{"compound": "monoclinic Sr4YSc7O16", "space_group": "Pm", "system": "under 8 GPa pressure", "method": "hybrid DFT (HSE06)", "computed electronic band gap [eV]": 5.18}
{"compound": "hexagonal Al2LaZn3", "space_group": "P6/mmm", "method": "AM05", "computed electronic band gap [eV]": 0.00}
{"compound": "B3AlAsSb3", "space_group": "R3m", "method": "DFT (r2SCAN)", "computed electronic band gap [eV]": 0.00}
{"compound": "trigonal RbKAg2Se2", "space_group": "P-3m1", "method": "revM11", "computed electronic band gap [eV]": 5.57}
{"compound": "tetragonal HfO2", "system": "ε_[001] = +4.5%, uniaxial", "method": "DD-RSH-CAM", "computed electronic band gap [eV]": 7.43, "lab value": "unstrained HfO2 (phase not stated): band gap 5.8 eV (approximate value)"}
{"compound": "wurtzite GaN", "space_group": "P63mc", "system": "+3% shear strain between [0001] and [1-100]", "method": "DD-r²SCANH", "computed electronic band gap [eV]": 3.47, "lab value": "unstrained GaN (wurtzite, P63mc): band gap 3.4 eV (at Γ)"}
{"compound": "orthorhombic Cd3SnS2Se2", "space_group": "Cmmm", "method": "DFT-PBEsol", "computed electronic band gap [eV]": 0.00}
{"compound": "tetragonal La2CdAl7", "space_group": "P4mm", "method": "r²SCAN+rVV10", "computed electronic band gap [eV]": 0.00}
{"compound": "InB3As2Sb2", "space_group": "P-4m2", "method": "WC", "computed electronic band gap [eV]": 0.00}
{"compound": "monoclinic Sr2MgIn3", "space_group": "Cm", "method": "BLYP", "computed electronic band gap [eV]": 0.00}
{"compound": "triclinic Bi3SbP4S4", "space_group": "P1", "method": "optB88-vdW", "computed electronic band gap [eV]": 0.58}
{"compound": "zinc-blende ZnS", "method": "DD-PBE0", "computed electronic band gap [eV]": 3.39, "lab value": "band gap 3.7 eV (zinc blende)"}
{"compound": "NaCl-type SnSb", "method": "TM", "computed electronic band gap [eV]": 0.00, "lab value": "SnSb (phase not stated): band gap 0 eV (a metal, no gap)"}
{"compound": "Zn3Sb6Se2S", "space_group": "Cm", "method": "r²SCAN+D3(BJ)", "computed electronic band gap [eV]": 0.40}
{"compound": "monoclinic IrPtRh2", "space_group": "P2/m", "method": "r²SCAN+SOC", "computed electronic band gap [eV]": 0.00}
{"compound": "hexagonal TeS", "space_group": "P6_3/mmc", "method": "DFT-PBEsol", "computed electronic band gap [eV]": 0.00}
{"compound": "rhombohedral In2Al2PAs3", "space_group": "R3m", "method": "DFT (r2SCAN)", "computed electronic band gap [eV]": 1.21}
{"compound": "Hf2O", "space_group": "P-3m1", "method": "HSE12s", "computed electronic band gap [eV]": 0.00}
{"compound": "TiAuGa", "space_group": "F-43m", "system": "on the lattice of HfAuGa", "method": "DD-PBE0", "computed electronic band gap [eV]": 0.70}
{"compound": "cubic Hf4Au4InGa3", "space_group": "P-43m", "system": "under 1 GPa pressure", "method": "TASK", "computed electronic band gap [eV]": 0.81}
{"compound": "rhombohedral YSc2AlO6", "space_group": "R3", "method": "r²SCANh", "computed electronic band gap [eV]": 5.82}
{"compound": "tetragonal CuAuCdSnTe4", "space_group": "I-4", "method": "revPBE0", "computed electronic band gap [eV]": 0.99}
{"compound": "trigonal Te", "space_group": "P3_121", "system": "+4.5% [0001]/[1-100] shear strain", "method": "hybrid DFT (HSE06)", "computed electronic band gap [eV]": 0.81, "lab value": "unstrained Te (P3121): band gap 0.33 eV"}
{"compound": "Li2HgSiSe2Te2", "space_group": "Fmm2", "system": "+2.4% shear strain between [010] and [100]", "method": "DFT (r2SCAN)", "computed electronic band gap [eV]": 0.87}
{"compound": "tetragonal Cu2InBSe4", "space_group": "I-4", "method": "r²SCAN+SOC", "computed electronic band gap [eV]": 0.94}
{"compound": "monoclinic RbK2InCl4", "space_group": "P2/m", "system": "under biaxial strain of +1.5% in the (001) plane", "method": "MVS", "computed electronic band gap [eV]": 3.71}
{"compound": "hexagonal SrSe", "space_group": "P6_3/mmc", "system": "cell parameters taken from SrTe", "method": "hybrid DFT (HSE06)", "computed electronic band gap [eV]": 2.84, "lab value": "unstrained SrSe (Fm-3m): band gap 3.81 eV (single crystal, optical spectra)"}
{"compound": "orthorhombic HfTi3N4", "space_group": "Pmmm", "method": "DFT (r2SCAN)", "computed electronic band gap [eV]": 0.00}
{"compound": "orthorhombic MgGa2GeN4", "space_group": "Pmm2", "method": "HISS", "computed electronic band gap [eV]": 3.27}
{"compound": "orthorhombic TaRu5", "space_group": "Cmmm", "method": "PBEsol+DMFT", "computed electronic band gap [eV]": 0.00}
{"compound": "monoclinic PbSnTeSe", "space_group": "P2_1/m", "system": "+3.6% [100]/[010] shear strain", "method": "hybrid DFT (HSE06)", "computed electronic band gap [eV]": 0.51}
{"compound": "orthorhombic KTlSSe", "space_group": "I2_12_12_1", "method": "evGW@r²SCAN", "computed electronic band gap [eV]": 2.13}